Simulation summary

## monoclinic ScOF (P21/c)
r2SCAN results
ρ_calc: 3.87 g/cm³
E_compound − E_competing phases: -42 meV atom⁻¹
E_coh: 6.66 eV atom⁻¹

## BiPtTe (P213)
isotropic Eliashberg theory in PBEsol results
Tc (isotropic Migdal–Eliashberg): 0.9 K
experimental value: BiPtTe (pyrite type): superconducting temperature = 1.15 K

## RbAuP (Cmce)
r2SCAN results
optical permittivity ε_opt: 6.60
lowest zone-center optical phonon frequency: 38 cm⁻¹
highest optical phonon frequency for q → 0 including the nonanalytic term: 415 cm⁻¹

## ruthenium ditelluride (Pa-3), element: Te
PBEsol, harmonic results
lowest zone-centre optic phonon wavenumber calculated with PBEsol (negative when imaginary): 101 cm⁻¹
PBEsol wavenumber of the highest mode at q = 0 with no LO-TO correction: 235 cm⁻¹
PBEsol frequency of the softest cell-doubling mode (negative values denote imaginary modes): 68 cm⁻¹
most negative imaginary-mode wavenumber calculated with the PBEsol functional (0 if none): 0 cm⁻¹
PBEsol highest phonon frequency ω_max: 246 cm⁻¹
average phonon wavenumber in GGA-PBEsol: 167 cm⁻¹
experimental value: highest zone-centre phonon = 247 cm⁻¹ (single crystal, 80 K, far-infrared reflectance peak)

## Mg2Pd5Zn3 (Cmmm)
r2SCAN results
r2SCAN resistivity of a square wire of width 8 nm at room temperature: 10.5 μΩ-cm

## LTB (I41cd), gap: G0W0
the Bethe-Salpeter equation (on r2SCAN's bands) results
BSE-calculated electron–hole binding energy of the lowest-lying spin-singlet exciton: 1.281 eV
energy of the first bright exciton relative to the lowest singlet exciton: 78 meV
energy difference ΔE between the first non-dark singlet state and the lowest singlet state: 0.000 meV
total oscillator strength of the first bright excitonic transition: 0.74 per nm³
polarization-maximized oscillator strength of the lowest bright excitonic transition: 1.1 per nm³
exciton singlet–triplet splitting: 321.5 meV

## CaY2SbPo2 (P-3m1)
r2SCAN+rVV10 results
average volume per atom: 31.6 Å³ per atom

## rhombohedral perovskite lanthanum gallate, temperature: 300, grain: 20, mass of: Ga, mass: 27.0
Boltzmann equation in r2SCAN, with Ga's mass set to 27 results
share of κ_lat due to interband phonon tunnelling at room temperature (r2SCAN, Boltzmann equation, mass substitution on one element): 15 %
relative weight of four-phonon processes in the scattering of heat-conducting phonons at room temperature after changing the mass of one atomic species (r2SCAN Boltzmann transport): 16 %
phonon MFP at 50% κL accumulation at room temperature from the r2SCAN BTE with the atomic mass of one element modified: 2.3 nm
mean phonon thermal conductivity κph for 20 nm grains at room temperature from the Boltzmann transport equation with r2SCAN force constants and an altered mass for one atomic species: 3.54 W m-1 K-1

## Cs2Ga18Se19 (P-6)
r2SCAN+rVV10 results
ΔHf: -0.73 eV atom⁻¹

## Au5Cd (Cmmm)
r2SCAN results
net magnetization: 0.00 Bohr magnetons per atom

## InSn7 (P-43m)
r2SCAN results
ΔHf: 0.03 eV atom⁻¹

## tetragonal GeP (I4mm)
r2SCAN results
lowest principal resistivity ρ_min at room temperature (phonon scattering only): 4.55 μΩ-cm
maximum-to-minimum directional resistivity ratio: 7.84
Ziman resistivity ρe-ph at T = 77 K (r²SCAN): 0.68 μΩ-cm
r2SCAN phonon-limited TCR at room temperature: 0.389 % per K
τ_Drude (300 K, r2SCAN): 11.2 fs
unscreened plasma frequency ωp from the r²SCAN functional: 8.24 eV

## CaCuF4 (I4/mcm)
r2SCAN+rVV10 results
ρ_calc: 4.05 g/cm³
E_compound − E_competing phases: -14 meV atom⁻¹
E_coh: 4.74 eV atom⁻¹

## Zr2SnO6 (P-31m), temperature: 300
Boltzmann equation in PET-OMAD (on a structure that the potential relaxed and DFT didn't) results
phonon mean free path at 50% cumulative lattice thermal conductivity at room temperature (BTE, machine-learning potential): 29.6 nm

## Ba2HfSnO6 (P4/mmm)
a calculation of effective masses (r2SCAN on HSE06's structure, without spin-orbit coupling) results
average hole effective mass: 2.00 m_e
conduction-band density of states effective mass: 0.41 m_e
lightest principal electron mass: 0.34 m_e
electron effective mass in the heaviest direction: 0.53 m_e
energy of the next band above the CBM at the same k-point, relative to the CBM: 1.05 eV
hole density-of-states effective mass: 5.41 m_e

## Ga2Sb2Te5 (P3m1)
HSE06 results
calculated min. direct gap: 0.70 eV